At the PET-OMAD-S (machine-learned potential) level, CaSO4 [I41/amd] shows a volume of 12.3 Å3/atom. Experiment gives CaSO4 (Cmcm) a volume of 12.63 Å³/atom (diffraction).

According to DFT (r2SCAN), BaSr2PbSb2O [I4mm] has an enthalpy of formation of -1.50 eV atom⁻¹.

At the DFT (PBEsol) level, Sr4CdHgAs4 [Cm] shows a bulk modulus B_0 of 43 GPa.

According to rVV10, Hf2ZrS2Se4 [C2/m] has an enthalpy of formation of -1.43 eV atom⁻¹.

According to SevenNet-l3i5 (machine-learned potential), Ba2AuCu [Fm-3m] has a G_H of 9.08 GPa, a Young's modulus (Voigt–Reuss–Hill average) of 24.16 GPa, a C11 of 41.58 GPa, a C12 of 14.84 GPa, a C44 of 6.98 GPa and a Voigt-Reuss-Hill Poisson ratio ν_VRH of 0.331.

According to PET-OMat-S (machine-learned potential), La6BiPSe4 [C2/m] has a volume of 29.7 Å3/atom.

At the M06-SX level, Sc2S [P-3m1] shows a calculated energy band gap of 0.00 eV.

At the DFT (r2SCAN) level, TiNb2C2 [R-3m] shows an electron-phonon resistivity at 300 K of 19.8 μΩ cm.

At the optB88-vdW level, Ba2MgCdAu4Zn4 [C2/m] (remark: doubtful: it includes the strain energy of another functional's geometry) shows an enthalpy of formation of -0.52 eV atom⁻¹.

At the PET-MAD-S 1.6 (machine-learned potential) level, MgAgP [P4/nmm] shows a bulk modulus B_0 of 84 GPa.

At the DFT (PBEsol) level, ZrNbMo4 [P-3m1] (on the lattice of WNbMo4) shows a N(E) within ~0.2 eV of E_F of 0.605 states/eV per atom.

According to hybrid DFT (HSE06), K2ClBr [P4/mmm] has a calculated energy band gap of 5.87 eV.

At the HSE06+D3 level, NBrCl [P-1] (+1.6% biaxial strain in the (100) plane) shows a lowest ω_opt(Γ) (< 0 if imaginary) of -126.4 1/cm.

At the DFT (PBEsol) level, V5W4 [P-3m1] shows an electron-phonon resistivity at 300 K of 10.2 μΩ cm.

At the EAM (force field) level, Co3Ag2Al [C2/m] shows a volume of 14.2 Å3/atom.

At the DFT (r2SCAN) level, CaFI [P4/nmm] shows a lowest ω_opt(Γ) (< 0 if imaginary) of 54.02 1/cm.

According to hybrid DFT (HSE06), CdZn3Se3Te [Cm] (+3% uniaxial strain along [001]) has a calculated min. direct gap of 1.160 eV, a strain energy of 4.279 meV atom⁻¹ and a uniaxial normal stress (compression negative) of 1.770 GPa.

According to hybrid DFT (HSE06), Zn2Cd3SSe4 [Imm2] (+1.5% biaxial strain in the (001) plane) has a volume of 26.1 Å3/atom.

According to DFT (PBEsol), ScZnAlO4 [R3m] (-3.6% uniaxial strain along [0001]) (remark: without LO-TO splitting) has a highest Γ-point phonon frequency of 751 1/cm.

According to DFT (PBEsol), Ca2HgSSe2 [Cmc21] has an enthalpy of formation of -1.31 eV atom⁻¹.

According to DFT (r2SCAN), HfGeS2 [R-3m] (remark: without LO-TO splitting) has a highest Γ-point phonon frequency of 356 1/cm.

At the PET-OMat-S+D3(BJ) (machine-learned potential) level, P [R-3m] (at 2 GPa) (remark: without LO-TO splitting) shows a highest Γ-point phonon frequency of 587 1/cm. In experiments on P (orthorhombic A17 black phosphorus, Cmce) at ambient pressure, the highest zone-centre phonon is 467 cm⁻¹ (Raman).

According to DFT (PBEsol), Ti4SbN2S [P-6m2] (on the lattice of Ti4AsN2S) has an electron-phonon resistivity at 300 K of 22.1 μΩ cm.

According to DFT (r2SCAN), CdZn3SeTe3 [Amm2] has a volume of 28.6 Å3/atom.